Simulation summary

Hf2PdAl8 in P4/mmm by r²SCAN -> cell volume per atom 16.9 Å3/atom
Er2Rh3Si in R-3m by r²SCAN -> cell volume per atom 16.8 Å3/atom
C<sub>14</sub>H<sub>16</sub>N<sub>2</sub>O<sub>6</sub>Zn in P-1 by r²SCAN+rVV10 -> cell volume per atom 9.2 Å3/atom; vs experiment: volume 9.54 Å³/atom (298 K, diffraction)
Br6 Ca1 Cd1 Sr1 in P-31c by r²SCAN+rVV10 -> cell volume per atom 32.6 Å3/atom
Ag1 Br8 K3 Mn2 in P-3m1 by r²SCAN+U+rVV10 -> cell volume per atom 33.3 Å3/atom
Ga1 Ti2 Zr1 in P2/m by r²SCAN -> cell volume per atom 18.0 Å3/atom
Cu5 Ni6 Sn1 in Cmmm by r²SCAN -> cell volume per atom 11.6 Å3/atom
Ag4 Ba1 La1 in Pmmm by r²SCAN -> cell volume per atom 26.9 Å3/atom
Pd1 Rh8 Y3 in R3m by r²SCAN -> cell volume per atom 17.0 Å3/atom
Au2 Cs2 O1 Tl2 in C2/m by r²SCAN -> cell volume per atom 30.1 Å3/atom
Na4Ge2Te5 in P-1 by r²SCAN+rVV10 -> cell volume per atom 30.5 Å3/atom; vs experiment: volume 31.18 Å³/atom (diffraction)
C5H5CuIN3O2 in P21/c by r²SCAN+rVV10 -> cell volume per atom 11.9 Å3/atom; vs experiment: volume 12.76 Å³/atom (296 K, diffraction)
As1 Li3 Pd4 in I4/mmm by r²SCAN -> cell volume per atom 13.4 Å3/atom
Cu1 Ni9 Sn2 in P4/mmm by r²SCAN -> cell volume per atom 12.0 Å3/atom
Al3 Fe3 V2 in Immm by r²SCAN -> cell volume per atom 12.8 Å3/atom
Si1 V1 in P2<sub>1</sub>3 by r²SCAN -> cell volume per atom 13.1 Å3/atom
Sr2PdAu3Al4 in P-4m2 by r²SCAN -> cell volume per atom 20.9 Å3/atom
Co2 Hf2 In1 in P4/mbm by r²SCAN -> cell volume per atom 17.0 Å3/atom
Ba2 Ca6 Pt1 in Fm-3m by r²SCAN -> cell volume per atom 43.7 Å3/atom
Bi1 Si2 Ti5 in I4/mcm by r²SCAN -> cell volume per atom 16.9 Å3/atom
Ni1 Pd1 Sr6 in P-31c by r²SCAN -> cell volume per atom 42.4 Å3/atom
Mg2Ge in Pnma by r²SCAN -> cell volume per atom 19.9 Å3/atom
RhPd2Cu in P4/mmm by r²SCAN -> cell volume per atom 13.9 Å3/atom
CuBe2GaS4 in I-42m by r²SCAN -> cell volume per atom 16.4 Å3/atom
Ho2 Rb3 Sm1 Te6 in C2/m by r²SCAN+rVV10 -> cell volume per atom 36.8 Å3/atom
LaGaAl in Pnma by r²SCAN -> cell volume per atom 23.5 Å3/atom
Cs2 F12 Mg3 Y1 in R-3m by r²SCAN -> cell volume per atom 16.6 Å3/atom
BaLa4 in I4/mmm by r²SCAN -> cell volume per atom 42.9 Å3/atom
Ga9 Sr5 in R-3m by r²SCAN -> cell volume per atom 23.9 Å3/atom
Mn4 O9 Ta2 in Cc by r²SCAN+U -> cell volume per atom 11.7 Å3/atom
Zr9Mo4O3 in P63/mmc by r²SCAN -> cell volume per atom 17.2 Å3/atom
Au2 Si1 Te4 Zn1 in I-42m by r²SCAN+rVV10 -> cell volume per atom 28.9 Å3/atom